With PBE+rVV10L, we obtain for a (101̄0)-oriented surface of Ru (slab thickness = 7.0 Å) a DOS within ~0.2 eV of E_F of 1.416 states/eV per atom. Calculations on B2 TiRu with vdW-DF-cx (remark: doubtful: it includes the strain energy of another functional's geometry) yield an enthalpy of formation of -0.8 eV per atom. Experiment gives it a formation enthalpy of -154 kJ/mol, or -0.7981 eV/atom (calorimetry). Calculations on the (110) surface of Ti2GaAl (Pmmm) (9.2 Å film) with GGA-PBEsol yield an E_surf of 1.8 J/m^2. Calculations on Co substituting for Cu in ThCu2 (P6/mmm) (4.17% Co) with GGA-PBEsol yield a DOS within ~0.4 eV of E_F of 0.724 states/eV per atom. Calculations on Ca3S2Se (P-6m2) with GGA-PBEsol yield an atomic volume of 23 Å³ per atom. With PBE+D3(BJ), we obtain for a freestanding sheet of ordered Cd₀.₅Zn₀.₅Cl₂ (C2/m) (1-layer) a calculated lowest direct band-gap energy E_dir of 4.078 eV. With GGA-PBE, we obtain for Ga substituting for Ge in GeCSi6 (R3) (1 in 4) a ΔE_sub of 0.0 eV. With GGA-PBE, we obtain for a Si substitutional on Ga in GaSb (12.5% Si doping) a unit-cell parameter a of 6.232 Å, an average distance from the dopant site to its 4 nearest neighbors of 2.695 Å and an atomic volume change ΔΩ/Ω_0 of 0.822 %. With GGA-PBE, we obtain for a (111)-oriented film of Rh (about 9 Å thick, with platinum in place of the outermost rhodium) an average distance from each atom to its closest neighbor of 2.674 Å, a thickness between the outermost atoms of 6.754 Å and a nearest-neighbor distance between a substituted site and the rest of the film of 2.792 Å. With GGA-PBE, we obtain for ordered Zn₀.₅Hg₀.₅S₀.₅Se₀.₅ (P3m1) a unit-cell parameter a of 4.136 Å, a c of 6.801 Å, a theoretical density of 6.214 g/cm3, an average distance from each atom to its closest neighbor of 2.449 Å and a minimum atomic pair distance r_min of 2.348 Å. Calculations on CuPt (P4/mmm) with GGA-PBE (remark: doubtful: it includes the strain energy of another functional's geometry) yield an enthalpy of mixing ΔH_mix with respect to pure Fm3̄m copper and Fm3̄m platinum of -123.1 meV per atom. With HSE06@PBE, we obtain for a (110)-oriented surface of AlN (F4̄3m) (slab thickness = 10.8 Å) an ionization potential (IP) of 6.5 eV. As measured, AlN (P63mc) has an ionisation energy of 9.5 eV (air-exposed epitaxial film, unchanged after sputter and anneal, synchrotron ARUPS).